Computed values

When Li3Ga2 (space group R-3m) is calculated with DFT (PBEsol), the volume is 14.6 Å³/atom. In the lab, it shows a volume of 15.30 Å³/atom (diffraction).
When HfTaNbN3 (space group I4mm) is calculated with r2SCAN meta-GGA, the volume is 11.1 Å³/atom.
We ran non-SCC DFTB (tight binding) on w-BN (space group P63mc) (+1% biaxial strain in the (10-10) plane) and found that its volume is 6.5 Å³/atom. Experiment gives unstrained BN (F-43m) a volume of 5.91 Å³/atom (diffraction).
When LiI (space group Fm$\bar{3}$m, cubic) is calculated with DFT-LDA, the volume is 24.5 Å³/atom. Experimentally, LiI (Fm-3m) has a volume of 27.00 Å³/atom (diffraction).